Calculated properties

compound, symmetry, system, theory, remark, result, experiment
BeO, P42/mnm, +4.5% biaxial strain in the (110) plane, MACE-MPA-0 (machine-learned potential), -, volume 8 Å³/atom, unstrained BeO (P42/mnm): volume 6.97 Å³/atom (diffraction)
Ba2SrCa3Mg6, C2/m, -, PBEsol, -, mean distance from Ba to its 14 nearest neighbours 3.770 Å; mean distance from Sr to its 14 nearest neighbours 3.755 Å, -
Zr2CoGe, P21/m, -, r²SCAN+rVV10, -, volume 18 Å³/atom, -
In2AlGaN3As, Cm, -, HSE06, -, formation energy -0.2 eV/atom, -
Li2CdGeSe2S2, P1, -, MACE-MPA-0 (machine-learned potential), -, formation energy -0.8 eV/atom, -
Pb4SnS5, R-3m, -, PBEsol, -, lowest optical phonon at the zone centre (negative if imaginary) 33.44 cm⁻¹, -
NiSn2, Fm-3m, -, r2SCAN, -, "density of states within about 0.2 eV of the Fermi level 0.371 states/eV per atom; mean Fermi velocity 8.619 10⁵ m/s; Drude plasma energy (mean over directions) 6.270 eV; resistivity times mean free path, ρλ (mean over directions) 11.93 10⁻¹⁶ Ω m²", -
monoclinic NiP2, C2/c, -1.5% biaxial strain in the (010) plane, r2SCAN, without LO-TO splitting, highest zone-center phonon frequency 483 cm-1, -